Computed values

powellite (calcium molybdate), structure relaxed at the r²SCAN level by B3LYP → calculated VBM–CBM gap 5.21 eV [observed: band gap 3.87 eV (powder, optical band gap)]
CdTl4I6 in P4/mnc, using the r2SCAN-rVV10 relaxed structure by HSE06 with spin-orbit coupling → calculated VBM–CBM gap 2.23 eV [observed: band gap 2.8 eV (direct)]
Tl3VS4 (thallium vanadium sulfide) in I-43m by r2SCAN0 → calculated VBM–CBM gap 3.80 eV [observed: band gap 1.76 eV (cubic, photoconductivity)]
Sc2CdS4 in Fd-3m, structure relaxed at the r²SCAN level by B3LYP → calculated VBM–CBM gap 2.32 eV [observed: optical gap 2.3 eV (spinel, optical absorption)]
Li2SiO3 (lithium metasilicate) in Cmc2_1 by PBE0 → calculated VBM–CBM gap 7.92 eV
chalcopyrite-type ZGP by HSEsol → calculated VBM–CBM gap 1.80 eV [observed: band gap 2.2 eV (chalcopyrite, 298 K)]
half-Heusler NiMnSb by HSE → calculated VBM–CBM gap 0.00 eV [observed: band gap 0 eV (C1_b half-Heusler, metallic, no gap)]
cubic Sc2O3 in Ia-3, on the r2SCAN structure by r2SCAN with its own U and V → calculated VBM–CBM gap 5.78 eV [observed: band gap 5.7 eV]
willemite (zinc silicate) by GGA-PBEsol → calculated VBM–CBM gap 2.85 eV [observed: band gap 5.4 eV (willemite)]
beta-ruthenium tetraphosphide, structure relaxed at the r²SCAN level by B3LYP → calculated VBM–CBM gap 2.35 eV [observed: band gap 0.64 eV (h, triclinic, powder, 400 to 550 K, thermal gap, twice the resistivity activation energy, resistivity vs temperature)]
scheelite-type barium molybdate, structure relaxed at the r²SCAN level by r2SCAN with its own U and V → calculated VBM–CBM gap 5.37 eV [observed: band gap 4.43 eV (Urbach fit of absorption edge)]
Ruddlesden–Popper Ti2Sr3O7, structure relaxed at the r²SCAN level by r2SCANh → calculated VBM–CBM gap 3.18 eV [observed: band gap 3.2 eV (layered perovskite)]
NaAsS2 in P2_1/c by BEEF-vdW → calculated VBM–CBM gap 1.33 eV [observed: band gap 2.23 eV]
rocksalt table salt in Fm-3m, structure relaxed at the r²SCAN level by DD-RSH-CAM → calculated VBM–CBM gap 9.03 eV [observed: band gap 9.0 eV]
tellurobismuthite (bismuth(III) telluride), using the r2SCAN-rVV10 relaxed structure by evGW0 → calculated VBM–CBM gap 0.90 eV [observed: band gap 0.13 eV (298 K)]
SrAl2O4 in P21, on the r2SCAN structure by HSE → calculated VBM–CBM gap 5.95 eV [observed: band gap 6.5 eV]